Computed values

Compound	Space group	System	Functional	Result	expt.
LiMgS4TlZn	I-4	-	r²SCAN+rVV10	V/N 22.0 Å³/atom	-
AgF4Y	Pnma	-	hybrid DFT (HSE06)	calculated smallest valence-to-conduction band separation at the same k-point 4.39 eV; calculated band gap in the presence of spin-orbit coupling 4.31 eV	-
Li2Te	Pnma	-	r²SCAN+rVV10	V/N 21.2 Å³/atom	Li2Te (Fm-3m): volume = 22.93 Å³/atom (diffraction)
Bi2Br2Pd5Te6(0001) surface	P-3m1	-	r²SCAN+rVV10	γ_surf 0.12 J m⁻²	-
CsCuTe4W	I-4	-	r²SCAN+rVV10	formation enthalpy -0.36 eV/atom	-
Hf7N8Rb	R-3m	-	DFT (r2SCAN)	K0 205 GPa	-
CuNaO6P2	C2/c	-	DFT (r2SCAN)	formation enthalpy -2.04 eV/atom	-
Na2Y2Hg3	R-3m	-	r²SCAN+rVV10	formation enthalpy -0.32 eV/atom	-
FeMnTi2(110) surface	Fm-3m	-	DFT (r2SCAN)	γ_surf 1.94 J m⁻²	-
AcAsMgO6Sr	Pnma	-	DFT (r2SCAN)	formation enthalpy -2.69 eV/atom	-
AsSb3Si8Te4Zr8	Cmm2	-	DFT (r2SCAN)	formation enthalpy -0.76 eV/atom	-
HfPd2Zn	Fm-3m	-	DFT (r2SCAN)	V/N 16.0 Å³/atom	-
CaFS	Cmce	-	DFT (r2SCAN)	total magnetic moment per atom 0.00 μB/atom	-
Li10Mg2O7	C2/m	-	hybrid DFT (HSE06)	calculated electronic band gap 5.85 eV	-
Cu3Mg16O19	P1	-	r²SCAN+U	elastic shear modulus 107 GPa; Young's modulus 265 GPa	-
InGaN2	Pna21	-	DFT (r2SCAN)	density 6.62 g cm⁻³; E_coh per atom 4.05 eV/atom	-
Br2Cl4Li2Ti	P4_2/mnm	-	hybrid DFT (HSE06)	calculated electronic band gap 2.72 eV	-
NiRe2O6	P42/mnm	(100) surface, slab: large	DFT (r2SCAN)	r²SCAN ΔE_ads(H) -0.55 eV	-
BaCu3Si(001) surface	Pmma	-	DFT (r2SCAN)	E_vac − EF 1.97 eV	-
Ti3TlC	Pm-3m	-	DFT (r2SCAN)	largest site-resolved magnetic moment 0.27 μ_B; net magnetization 0.00 T; magnitude of the spin polarisation of the Fermi-level density of states 0.00 %; energy by which FM order is favored over the best competing order -6 meV per magnetic atom	-
cubic F2Sr	Fm-3m	-	DFT (r2SCAN)	optical dielectric constant calculated with r2SCAN 2.16	electronic permittivity = 2.07 (on a single crystal)
AlO4Ta	Pbcn	-	hybrid DFT (HSE06)	calculated electronic band gap 5.02 eV	-
BNZr4(101) surface	Imma	-	DFT (PBEsol)	γ_surf 1.97 J m⁻²	-
Li4O9Ta4	P-31m	-	r²SCAN, with faces that a learned potential relaxed and DFT didn't	5 nm particle formation energy from slabs optimized with a machine learning potential rather than DFT -2.557 eV/atom	-